Calculated properties

MoW2TaN4 (P3m1)
functional: PET-OMAD-S (machine-learned potential)
single-crystal elastic constant C44: 47.31 GPa

bcc Mg
functional: GGA-PBE
density of states within about 0.2 eV of the Fermi energy: 0.429 states/eV per atom
mean carrier speed at the Fermi energy: 11.33 10⁵ m/s

GaIn2Sb3 (C222_1)
functional: GGA-PBE
average volume per atom: 34.2 A^3/atom

Zn3Pb2S4Se (R3m)
functional: PET-OMAD-S (machine-learned potential)
frequency of the lowest Γ-point optical mode (negative values denote imaginary frequencies): -25.82 cm^-1

B20 MnSi, (001) in-plane biaxial strain of -0.75%
functional: LDA
density of states within about 0.2 eV of the Fermi energy: 0.918 states/eV per atom
spin polarisation of the electronic states near the Fermi level: -10.50 %
maximum local spin moment: 0.698 Bohr magnetons
lab value: unstrained MnSi (cubic B20, P213): ordered moment 0.4 μB (for Mn, 0 K)

PtMoTi2 (Fm-3m)
functional: GGA-PBE
incompressibility: 194 GPa

MgBaK2P2O8 (P-3m1)
functional: SevenNet-0+D3(BJ) (machine-learned potential)
single-crystal elastic constant C44: 36.96 GPa
Voigt-Reuss-Hill Poisson ratio ν_VRH: 0.266
polycrystalline longitudinal sound velocity: 6.055 km s⁻¹
transverse sound velocity vt of the polycrystalline aggregate: 3.418 km s⁻¹
elastic Debye temperature θD: 478.2 K

Al2Ti (Cmmm), under uniaxial strain of +1% in the [010] direction
functional: EAM (force field)
strain energy per atom: 0.568 meV/atom
σ (uniaxial, tension positive): 1.099 GPa

ScB5P6 (Amm2)
functional: rev-vdW-DF2
average volume per atom: 16.2 A^3/atom

WTa5N3 (Cm), (100) in-plane biaxial strain of -2%
functional: PET-OMAD-S (machine-learned potential)
average volume per atom: 12.6 A^3/atom

WNbS3Te (Pm), (001) in-plane biaxial strain of +1%
functional: PBE+D3(BJ)
theoretical Eg: 0.00 eV

SnCu4Mg (F-43m)
functional: PW91
theoretical Eg: 0.00 eV